When Ba2PN3(001) (P-1) (thickness t = 12.5 Å) is calculated with HSE06, the mean distance to the nearest neighbour is 1.980 Å, the distance between the film's outermost nuclei is 11.03 Å and the shortest distance between two atoms is 1.593 Å.
When Pd2MgSr (R-3m) is calculated with HSE06, the density of states within about 0.2 eV of the Fermi level is 0.328 states/eV per atom and the mean Fermi velocity is 8.033 10⁵ m/s.
We ran MACE-MPA-0 (machine-learned potential) on ZnAlAsSe (R3m) and found that its elastic constant C44 is 28.98 GPa, its Poisson's ratio (Hill average) is 0.299, its longitudinal speed of sound in a polycrystal is 5.080 km/s, its transverse speed of sound in a polycrystal is 2.722 km/s and its elastic Debye temperature is 316.0 K.
When MoLa6O12 (R-3) is calculated with RS-DDH, the calculated widest gap near the Fermi level is 4.434 eV and the calculated gap between filled and empty levels is 4.434 eV.
We ran MACE-MPA-0 (machine-learned potential) on a phosphorus substitutional on selenium in SnHf2S4Se2 (P-3m1) (1 out of 8) (remark: doubtful: it includes the strain energy of another functional's geometry) and found that its substitution energy is 1.51 eV.
When the (11-20) surface of Sc2InSe (R-3m) (5.4 Å film) is calculated with HISS, the work function is 3.26 eV.
We ran HSE12s+SOC on TaTiN (P3m1) and found that its density of states within about 0.4 eV of the Fermi level is 0.196 states/eV per atom.
We ran PBEsol on InAg2Ho (Fm-3m) and found that its lattice constant a is 6.902 Å. Experimentally, it has a = 6.893 Å (diffraction).
We ran HSE06 on CdMgS2(010) (Pna2_1) (thickness t = 12.2 Å) and found that its electron affinity is 3.47 eV.
When AuPt4(101) (I4/m) (thickness t = 10.0 Å) is calculated with r2SCAN, the work function is 5.20 eV.
When Hf substituting for La in La2IrIn8 (Cmmm) (1 in 6) is calculated with PBEsol, the substitution energy is 1.83 eV.
We ran PBEsol on a (10-11) film of Ni2PdCo2 (thickness t ≈ 9 Å (ordered-cell indices), Cu substitution at the outermost Pd sites) and found that its work function is 4.74 eV.